Calculations on antifluorite rubidium sulfide in No. 225 (under an applied pressure of 3 GPa) with PBE (remark: without LO-TO splitting) yield a top optical phonon of 177 cm-1.
With PET-OMat-S (machine-learned potential), we obtain for LiGaSe2 in I-42d (remark: without LO-TO splitting) a top optical phonon of 333 cm-1.
With GFN1-xTB (tight binding), we obtain for hexagonal-diamond Ge in P63/mmc (-1.2% biaxial strain in the (0001) plane) (remark: without LO-TO splitting) a top optical phonon of 243 cm-1. When unstrained Ge (4-layer polytype, P63/mmc) is measured, the highest zone-centre phonon is 299 cm⁻¹ (powder, Raman).
With PBE+D3(BJ), we obtain for BiSbS3 in No. 160 (in the unit cell of BiSbSe3) (remark: without LO-TO splitting) a top optical phonon of 248 cm-1.
Calculations on Ge2Sc2Te5 in No. 8 with PET-OMat-S (machine-learned potential) (remark: without LO-TO splitting) yield a top optical phonon of 208 cm-1.
Calculations on Sn5C3 in No. 215 with PET-MAD-S 1.6 (machine-learned potential) (remark: without LO-TO splitting) yield a top optical phonon of 502 cm-1.
Calculations on HfSnSi2O8 in No. 47 with PBE (remark: without LO-TO splitting) yield a top optical phonon of 882 cm-1.
With PBE+D3(BJ), we obtain for CdI2-type titanium ditelluride (remark: without LO-TO splitting) a top optical phonon of 282 cm-1.